DFT results

Compound; Symmetry; Case; Theory; Result; measured
C₁₀H₁₄O₄Pt; P1̄, triclinic; at 1.5 GPa; DFT-HSE06; "theoretical direct band gap 3.540 eV; directional harmonic mean hole mass ⟨1/m_h*⟩⁻¹ 1.503 m0"; -
TiSiO4; Cmmm; -; MGGAC; theoretical direct band gap 1.834 eV; -
Xe; P6₃/mmc, hexagonal; at 4.5 GPa; r²SCAN+D3(BJ); theoretical direct band gap 7.370 eV; Xe (solid, Fm-3m) at ambient pressure: band gap = 9.3 eV (55 K)
Sc₈Te₃Se₉; C2, monoclinic; +4.5% biaxial strain in the (010) plane; LC-ωPBE; theoretical direct band gap 5.801 eV; -
LaAsO₄; I4₁/amd, tetragonal; -; DFT-HSE06; "theoretical direct band gap 6.124 eV; G_H 38.71 GPa; Young's modulus E in the Hill approximation 104.3 GPa; elastic stiffness c11 194.3 GPa; elastic stiffness c12 30.10 GPa; elastic stiffness c13 84.83 GPa"; -
Cu4ZnCdSn2S8; C2; +1% biaxial strain in the (001) plane; DFT-HSE06; "theoretical direct band gap 1.346 eV; energy difference ΔE with respect to the unstrained lattice 1.480 meV atom⁻¹; mean in-plane stress σ_∥ (positive = tensile) 1.227 GPa"; -
GaTlF₆; R3̄, rhombohedral; -; evGW@r²SCAN; theoretical direct band gap 7.438 eV; -
C₆H₅ClN₂; P1̄, triclinic; at 6 GPa; r²SCAN+D3(BJ); theoretical direct band gap 2.420 eV; -
Zn₂MgCd₃Se₅Te; Cm, monoclinic; +0.75% shear strain between [100] and [010]; DFT-HSE06; "theoretical direct band gap 1.861 eV; energy difference ΔE with respect to the unstrained lattice 0.068 meV atom⁻¹; tangential stress 0.104 GPa"; -
Hg₂Pb₃MgTe₆; C2, monoclinic; -; WC; theoretical direct band gap 1.231 eV; -
Co₄ZnMgS₈; F4̄3m, cubic; -3% biaxial strain in the (111) plane, other dimensions held; Hartree-Fock; theoretical direct band gap 9.990 eV; -
In₂YRbBr₆; R3, rhombohedral; -0.8% biaxial strain in the (10-10) plane; DFT-HSE06; theoretical direct band gap 4.248 eV; -
KCdCO3F; P-6m2; -; DFT-PBEsol; theoretical direct band gap 1.958 eV; optical gap = 5.46 eV (powder, UV-vis diffuse reflectance)
AgSeO₃; P2₁/m, monoclinic; on the lattice of AgTeO3; GW (G₀W₀@PBEsol); theoretical direct band gap 1.373 eV; -
C₁₄H₈S₆; P2₁/c, monoclinic; at 2 GPa; HSE06+D3(BJ); "theoretical direct band gap 1.883 eV; directional harmonic mean hole mass ⟨1/m_h*⟩⁻¹ 1.752 m0"; -
AlBN₂; P4̄m2, tetragonal; +3% biaxial strain in the (110) plane, other dimensions held; HSE06@PBE; theoretical direct band gap 4.466 eV; -
Mo₂TiS₆; Cm, monoclinic; -; HSE06+D3(BJ); theoretical direct band gap 0.561 eV; -
SrB₂PtO₆; R3̄, rhombohedral; -2.4% biaxial strain in the (0001) plane; DFT-PBEsol; theoretical direct band gap 2.602 eV; -
Ga₄B₃As₇; R3, rhombohedral; -; DFT-HSE06; theoretical direct band gap 2.622 eV; -
CS₁₄; R3̄m, rhombohedral; at 1.5 GPa; HSE06+D3(BJ); "theoretical direct band gap 3.351 eV; directional harmonic mean hole mass ⟨1/m_h*⟩⁻¹ 2.225 m0"; -
Cd₄Mg₂Se₂S₃Te; Cm, monoclinic; -; GW (G₀W₀@r²SCAN); theoretical direct band gap 2.214 eV; -
chalcopyrite MgSiP₂; -; -4.5% uniaxial strain along [110]; GW (G₀W₀@r²SCAN); theoretical direct band gap 2.308 eV; unstrained MgSiP2 (chalcopyrite, I-42d): band gap = 2.34 eV (UV-vis-NIR transmittance)
In5Ga3Se7S; P3m1; +2.4% biaxial strain in the (0001) plane; PBEsol+D3(BJ); theoretical direct band gap 0.239 eV; -
LiYO₂; P6₃/mmc, hexagonal; -; PBE0; theoretical direct band gap 5.625 eV; -
RbYO2; P63/mmc; at 10 GPa; r²SCANh; theoretical direct band gap 5.410 eV; -
hexagonal GaTe; P6₃/mmc, hexagonal; -; HSE06+D3(BJ); theoretical direct band gap 1.468 eV; GaTe (P63/mmc): smallest direct gap = 1.45 eV (film, optical transmission)
Ga4TaNb3O16; C2; -3.6% uniaxial strain along [001]; evGW0@r²SCAN; theoretical direct band gap 5.223 eV; -
stannite ZnCu₂SiTe₄; -; -; evGW0@r²SCAN; theoretical direct band gap 0.955 eV; band gap = 1.47 eV (stannite, 300 K, direct)
Hf₂AgCuK₂S₆; Amm2, orthorhombic; -; DFT-HSE06; "theoretical direct band gap 1.777 eV; median ħω of optical transitions 6.263 eV"; -
Pb₂BaTe₂Se; Immm, orthorhombic; -; DFT-HSE06; theoretical direct band gap 1.857 eV; -
Na₂SeS; P6₃mc, hexagonal; +0.8% biaxial strain in the (10-10) plane; DSH; theoretical direct band gap 2.510 eV; -
orthorhombic PbO; -; -1% uniaxial strain along [010]; rev-vdW-DF2; theoretical direct band gap 2.193 eV; unstrained PbO (P4/nmm): smallest direct gap = 2.84 eV (300 K, optical absorption)